Calculated properties

CuGa5O8 (F-43m, No. 216), Fe_i center by r²SCAN (remark: with the framework broken) => Fe binding energy (one added atom) -3.37 eV
TeSe3O (P1, No. 1), Sn_Te center by r2SCAN+rVV10, against HSE06's band edges => E_A − E_V 0.97 eV, deepest defect level measured from the nearest band edge 0.87 eV
FePb2 (I4/mcm) by r²SCAN => average volume per atom 23.0 Å³ per atom
PrPt2In6Sn (I4/mmm, No. 139) by r2SCAN+rVV10 => shear modulus 38 GPa, Young's modulus (Y) 99 GPa
Ag2SiP2 (I-42d) by HSE => formation energy per atom -0.14 eV atom⁻¹
AgAsF6 (Fm-3m) by r2SCAN+rVV10 => mass density 3.46 g cm⁻³, E_compound − E_competing phases 50 meV atom⁻¹, cohesive energy of the solid 3.46 eV atom⁻¹
Co8Rh15TiS32 (R3m, No. 160) by r²SCAN => average volume per atom 16.9 Å³ per atom
Zn3Mo2O9 (P21/m, No. 11) by r²SCAN => mass density 4.31 g cm⁻³, E_compound − E_competing phases 10 meV atom⁻¹, cohesive energy of the solid 4.85 eV atom⁻¹
CaMgTi2O6 (R3, No. 146) by HSE => formation energy per atom -3.16 eV atom⁻¹
MgGaF5 (P-1, No. 2) by r²SCAN => mass density 3.80 g cm⁻³, E_compound − E_competing phases 39 meV atom⁻¹, cohesive energy of the solid 4.54 eV atom⁻¹
CdBeS2 (I-42d, No. 122) by r²SCAN => mass density 4.04 g cm⁻³, E_compound − E_competing phases 36 meV atom⁻¹, cohesive energy of the solid 3.67 eV atom⁻¹
Sm2Ni2Hg (Cmmm) by r²SCAN => mass density 9.87 g cm⁻³, E_compound − E_competing phases -25 meV atom⁻¹, DOS(E_F) 0.67 per eV per atom
Ga2Al4O8(O2) (Pnnm, No. 58) by r²SCAN => net magnetization 0.00 Bohr magnetons per atom
Zn4Ni5Te3O18 (C2/c, No. 15) by r2SCAN+U (remark: the magnetic order is undecided) => net magnetization 0.00 Bohr magnetons per atom
MgCdGe2P4 (I-4), N on P's site by the study of a defect (r2SCAN, against HSE06's band edges) => defect formation energy E_f (E_F at midgap, most favorable chemical potentials) 1.87 eV, defect formation energy at mid-gap on the lowest-energy site under the most favorable growth conditions 1.87 eV
Sr3Co(CN)3 (P63/m, No. 176) by the study of doping limits (r2SCAN, against HSE06's band edges) => n-type doping limit below the CBM -0.104 eV, Fermi-level limit for hole doping, measured upward from the top of the valence band 0.30 eV
AlRuO4 (I41md, No. 109) by r²SCAN => largest local moment 1.41 Bohr magnetons, μ_0M_s 0.00 T, ferromagnetic stabilization energy relative to the lowest competing magnetic order -154 meV per magnetic atom
Ag8IrV7F48 (P-1, No. 2) by r²SCAN => formation energy per atom -2.44 eV atom⁻¹
TiVIr2 (Cmcm), (131) surface by r²SCAN => surface energy per unit area 2.91 J m-2
Ba24CuSn7O40 (I-4), (021) surface by r²SCAN => surface energy per unit area 0.62 J m-2
LiGeSbSe3 (P3m1) by the study of doping limits (r2SCAN+rVV10, against HSE06's band edges) => n-type doping limit below the CBM 0.96 eV, Fermi-level limit for hole doping, measured upward from the top of the valence band 0.21 eV
(10-1) PdGa3(NO2)4(NO3)16 surface (C2, No. 5) by r2SCAN+rVV10 (remark: perhaps lowered by a distortion) => surface energy per unit area 0.22 J m-2
wolframite-type MgWO4 by r2SCAN+U (on a learned potential's structures, which DFT didn't relax again where its forces were small, with any size correction from that potential's own relaxations) => E_m (O vacancy, 3D) 2.37 eV
Ba3Nb16O23 (Cmmm, No. 65), Ni_i center by r²SCAN => Ni binding energy (one added atom) -3.19 eV, volume occupied by a single inserted Ni atom 8.5 Å3, net spin moment change of the simulation cell after inserting one nickel atom 1.01 Bohr magnetons
(10-14) MgCu5 surface (R32, No. 155) by r²SCAN => WF 4.11 eV
(210) Cd2Si2Sb3P surface (C2, No. 5) by r²SCAN => surface energy per unit area 0.56 J m-2
Sc2SiSe (I41/amd), (001) surface by r2SCAN+rVV10 => surface energy per unit area 0.93 J m-2
(312) Fe5Ni7 surface (C2/m, No. 12), slab: large by learned potential, on a structure that it relaxed and DFT didn't => MLIP adsorption energy of C (MLIP-relaxed structure, no DFT relaxation) 2.20 eV, MLIP adsorption energy of O (MLIP-relaxed structure, no DFT relaxation) -0.40 eV, ΔΔE_ads(C − O) with both relaxation and energies from a machine-learning interatomic potential and no DFT relaxation 2.60 eV
Ag2HgSiSe4 (I-42m, No. 121) by HSE => calculated energy band gap 0.94 eV
LiMg3(PO4)(P2O7) (Pnma, No. 62) by r²SCAN => average volume per atom 11.0 Å³ per atom; vs experiment: volume 11.06 Å³/atom (298 K, diffraction)
BaMnO4 (Pnma) by r2SCANh => calculated energy band gap 1.23 eV
BiSb2Te3 (P-3m1) by r2SCAN+rVV10 => average volume per atom 33.4 Å³ per atom